DFT results

monoclinic HfNb3Si3Ge (space group Pm)
functional: PET-MAD-S 1.6 (machine-learned potential)
cell volume per atom: 15.9 Å³ per atom

trigonal ordered In0.5Ga0.5Bi (space group P3m1)
functional: HSE06 hybrid DFT
calculated VBM–CBM gap: 0.00 eV

monoclinic TaVSe5 (space group Pm), +2% biaxial strain parallel to (001)
functional: PBE+D3(BJ)
remark: doubtful: the gap is so narrow that the bands may be inverted
orientationally averaged effective hole mass (harmonic average): 1.465 m0

Ta2HfNbCo6Ge2 (space group P3m1)
functional: optB88-vdW
N(E) within ~0.4 eV of EF: 1.094 states/eV per atom

trigonal WNbC (space group P3m1), cell parameters taken from TaNbC
functional: r2SCAN meta-GGA
calculated VBM–CBM gap: 0.00 eV

tetragonal La2FeSiO6 (space group P4/mmm)
functional: GGA-PBE
remark: doubtful: it includes the strain energy of another functional's geometry
formation energy: -2.71 eV atom⁻¹

orthorhombic WMoPtSi3 (space group Amm2)
functional: GGA-PBEsol
cell volume per atom: 14.1 Å³ per atom

Sn5Si3 (space group P1), -2.4% biaxial strain in the (001) plane
functional: DFT-LDA
N(E) within ~0.2 eV of EF: 0.231 states/eV per atom
energy relative to the unstrained structure: 10.18 meV atom⁻¹
mean biaxial stress (tension positive): -1.848 GPa

orthorhombic Sn2CO6 (space group C222)
functional: GGA-PBE
lattice parameter a: 5.471 Å
cell parameter along the b axis: 9.140 Å
length of lattice vector c: 6.071 Å
theoretical density: 3.779 g/cc
mean nearest-neighbor separation: 1.643 Å

tetragonal MnO (space group P4_2/mmc)
functional: DFT-LDA
remark: not the ground state
total magnetic moment per atom: 1.69 μB/atom

orthorhombic ScPb2NbO6 (space group Amm2), -3% biaxial strain parallel to (100)
functional: MACE-MPA-0 (machine-learned potential)
cell volume per atom: 14.0 Å³ per atom

rock-salt CaO (space group Fm-3m)
functional: r²SCAN+D3(BJ)-ATM
direction-averaged optical dielectric constant: 3.526
lab value: electronic permittivity 3.27

Zn3SeTe2 (space group I-4m2), +1.2% uniaxial strain along [001]
functional: GGA-PBEsol
lowest zone-centre optic mode frequency (negative when imaginary): 50.73 cm-1

Ba2YNbO6 (space group Fm-3m), +1.5% biaxial strain in the (001) plane, other dimensions held
functional: r2SCAN meta-GGA
energy relative to the unstrained structure: 6.843 meV atom⁻¹
mean biaxial stress (tension positive): 5.044 GPa

orthorhombic B3Al3P5As (space group Pmm2)
functional: r2SCAN meta-GGA
orientationally averaged effective hole mass (harmonic average): 0.308 m0

RbKCrO3 (space group Cmce)
functional: PBE+U
lattice parameter a: 5.852 Å
cell parameter along the b axis: 11.86 Å
length of lattice vector c: 13.09 Å

rock-salt TiN (space group Fm-3m), +1.5% uniaxial strain along [111]
functional: GGA-PBEsol
lowest zone-centre optic mode frequency (negative when imaginary): 523.0 cm-1

rhombohedral PbMg3S4 (space group R3m)
functional: GGA-PBE
remark: doubtful
orientationally averaged effective hole mass (harmonic average): 2.279 m0

Sc2Al3B3N8 (space group Pm), at 8 GPa
functional: mBJ
orientationally averaged effective hole mass (harmonic average): 1.398 m0

monoclinic WGeSiO6 (space group P2), +3% [001] uniaxial strain
functional: MACE-MPA-0 (machine-learned potential)
cell volume per atom: 17.6 Å³ per atom

BiNbC2 (space group P63mc)
functional: PET-OMAD-S+D3(BJ) (machine-learned potential)
remark: doubtful: it relaxed to a cell whose proportions differ from the given one's by over 8%
lowest zone-centre optic mode frequency (negative when imaginary): -36.82 cm-1

orthorhombic ZrO2 (space group Ccce), cell parameters taken from TiO2
functional: HSE06 hybrid DFT
calculated VBM–CBM gap: 5.53 eV
lab value: ZrO2 (phase not stated): band gap 5.8 eV (gate oxide)

monoclinic CoNi3Si4 (space group Pm)
functional: GGA-PBE
formation energy: -0.52 eV atom⁻¹

trigonal Co2Ag2AlSb (space group P3m1)
functional: GGA-PBE
formation energy: 0.11 eV atom⁻¹

ZrCo7Si8 (space group Pmmm)
functional: DFT-LDA
N(E) within ~0.4 eV of EF: 0.596 states/eV per atom
spin polarisation in the vicinity of the Fermi level: -1.73 %
maximum local spin moment: 0.203 μB

trigonal ordered Cd0.5Hg0.5S (space group P3m1), +0.8% biaxial strain parallel to (10-10)
functional: PET-MAD-S 1.6 (machine-learned potential)
cell volume per atom: 25.9 Å³ per atom

33R-SiC (space group R3m), +3% [11-20] uniaxial strain
functional: mBJ
orientationally averaged effective hole mass (harmonic average): 0.682 m0
lab value: unstrained SiC (6H, P63mc): hole mass 1 m_e (single overall value)

tetragonal KLaBiTaO6 (space group P4mm)
functional: GGA-PBE
remark: doubtful
orientationally averaged effective hole mass (harmonic average): 1.075 m0

LiMg6InO8 (space group P4/mmm), +1.5% biaxial strain in the (110) plane, other dimensions held
functional: GGA-PBE
energy relative to the unstrained structure: 4.453 meV atom⁻¹
mean biaxial stress (tension positive): 4.960 GPa

CaBe2Ge2-type LaNi2As2
functional: GGA-PBE
lattice parameter a: 4.273 Å
length of lattice vector c: 9.487 Å
theoretical density: 7.787 g/cc
mean nearest-neighbor separation: 2.573 Å
shortest Ni–neighbor distance in the first coordination shell: 2.406 Å
longest Ni–X distance (X = first-shell neighbor): 2.457 Å
lab value: c = 9.47 Å (tetragonal CaBe2Ge2-type, diffraction)

tetragonal WGe2 (space group I4/mmm), +1.5% [001] uniaxial strain
functional: MACE-MPA-0 (machine-learned potential)
cell volume per atom: 15.6 Å³ per atom

cubic CsKCrF6 (space group F-43m)
functional: DFT-LDA
cell volume per atom: 16.0 Å³ per atom